Computed values

Na4Li2MnCl8 in I4/mmm, neutral antisite Na on the Li sublattice (NaLi), 30-atom supercell, elemental reference states; GGA-PBE; formation energy: -0.21 eV
MnZnTe2 in R3m, (11-20) surface, 8.7 Å film; GGA-PBEsol (remark: not the ground state); ionization potential: 4.71 eV
FeCoMnNi in P4mm; GGA-PBE; volume: 11.9 Å³ per atom
ordered Ta2Se0.5S0.5 in P4mm, Te-on-S substitution (TeS), substituted fraction x = 1/4; GGA-PBEsol; density of states within about 0.4 eV of the Fermi level: 0.551 states/eV per atom
Re3Se4Cl in P-1, ultrathin sheet, 2 monolayers; LDA; electron affinity: 5.42 eV
WMo3SeS5Te2 in Pm; PBE+D3(BJ); mean electron effective mass: 0.68 electron masses
HfNb3Al2C2 in P3m1, Ta-on-Nb substitution (TaNb) (site 2 of 3), substituted fraction x = 1/12; AM05 (remark: doubtful: it includes the strain energy of another functional's geometry); substitution energy: 0.01 eV
SnBiSbTe4 in R3m, ultrathin sheet, thickness 1 layer; LDA (remark: doubtful); ionization potential: 5.14 eV
CuPt-ordered Ga2PAs in R3m, C substituting for As, 1 in 7; GGA-PBEsol; theoretical widest gap near the Fermi level: 1.159 eV; theoretical gap between filled and empty levels: 0.000 eV [experiment: undoped Ga2PAs (alloy, F-43m): band gap = 2.0 eV (300 K)]
β-germanium(IV) nitride, neutral Ge self-interstitial (Ge_i), 28-atom cell, Ge-rich growth conditions; GGA-PBE; formation energy: 4.62 eV
ordered AlP0.8As0.2 in R3m; r²SCAN; mean electron effective mass: 0.33 electron masses
YScInN3 in I4mm, neutral Sc vacancy, 30-atom cell; r²SCAN+rVV10 (remark: doubtful: the moment doesn't fit the electron count, so bands are partly filled on this k-mesh); net spin moment of the cell: 2.556 μB; largest spin moment on one atom: 0.340 μB
SnPtSe4 in C2/m, ultrathin sheet, thickness 1 layer; LDA; theoretical smallest direct gap: 1.139 eV
SbAsI6 in R3, ultrathin sheet, 2 monolayers; PET-OMAD-S+D3(BJ) (machine-learned potential); cleavage energy: 0.39 J/m²
GeSi2N4 in P21/m, neutral N vacancy (site 3 of 4), 28-atom cell; GGA-PBEsol; theoretical widest gap near the Fermi level: 1.468 eV; theoretical gap between filled and empty levels: 0.000 eV
BiSbTe3 in P2/m, ultrathin sheet, thickness 1 layer; PBE+D3(BJ); mean distance to the nearest neighbour: 3.036 Å; height between the outermost atoms: 7.530 Å; lattice constant a: 4.291 Å; lattice constant b: 7.454 Å
B6C3SeS2, ultrathin sheet; LDA; hole mass (harmonic mean over directions): 0.387 m_e
TaWS2Se2 in P3m1; rev-vdW-DF2; density of states within about 0.4 eV of the Fermi level: 0.366 states/eV per atom
VCl3 (vanadium trichloride) in R-3, ultrathin sheet, thickness 1 layer; PBE+D3(BJ); mean distance to the nearest neighbour: 2.374 Å; height between the outermost atoms: 2.743 Å; lattice constant a: 5.936 Å
Li2PbO3 (lithium metaplumbate) in C2/c; GGA-PBE; mean distance from Pb to its 6 nearest neighbours: 2.198 Å
Ca2Mn3O8 in C2/m; GGA-PBEsol; net magnetic moment: 0.69 μB per atom
WMo2AlN4 in Cm, (010) surface, 6.2 Å film; GGA-PBE; surface energy: 1.08 J/m²
Nb2O5 (niobia) in Pmmn, (0 1 0) slab, 19.3 Å thick layer; rSCAN (remark: doubtful: it includes the strain energy of another functional's geometry); surface energy: 0.72 J/m²
VCoSi in F-43m; PET-OMat-S (machine-learned potential); shear modulus (Hill average): 95.86 GPa; Young's modulus (Hill average): 246.2 GPa; elastic constant C11: 315.4 GPa; elastic constant C12: 127.7 GPa; elastic constant C44: 97.22 GPa; Poisson's ratio (Hill average): 0.284